spinel zinc thiochromite (Fd-3m, no. 227) by vdW-DF2 => bulk modulus B 75 GPa [measured: bulk modulus = 96 GPa (300 K, synchrotron powder XRD in a diamond anvil cell with helium)]
B1 niobium carbide by DFT (LDA) (remark: the same as without the splitting, since it is a metal in LDA) => highest zone-centre mode frequency (LO/TO splitting included) 551 cm^-1
monoclinic thallium gallium diselenide by revPBE+D3 (remark: D3 may have made this false; it relaxed far from the starting structure) => lattice parameter a 10.819 Å, unit cell dimension b 10.832 Å, unit cell dimension c 15.480 Å, crystallographic angle β 94.67 deg [measured: a = 10.772, b = 10.771, c = 15.636 Å (monoclinic layered, literature crystal structure, on the paper's own axes)]
orthorhombic chrome carbide, structure relaxed at the r²SCAN level by RPA => E_coh 5.13 eV/atom [measured: cohesive energy = 5.59 eV per atom (from measured formation heat and elemental cohesive energies)]
orthorhombic bismuth tantalate by LAK => lattice parameter a 5.722 Å, unit cell dimension b 11.866 Å, unit cell dimension c 5.034 Å [measured: a = 5.638, b = 11.773, c = 4.961 Å (diffraction, on the paper's own axes)]
elpasolite cesium sodium bismuth chloride by DFT-HSE06 => calculated E_gap 4.69 eV [measured: optical gap = 3.1 eV (powder, diffuse reflectance)]
tungsten (W) (Im-3m, no. 229) by revPBE => C33 510 GPa, C44 142 GPa, C66 142 GPa [measured: C44 = 151 GPa (bcc, single crystal, 298 K)]
AlVTe2O8 (P21/c, no. 14) by PBE+D3 => lattice parameter a 7.919 Å, unit cell dimension b 4.837 Å, unit cell dimension c 17.635 Å, crystallographic angle β 113.16 deg [measured: a = 7.935 Å (298 K, X-ray diffraction, on the paper's own axes)]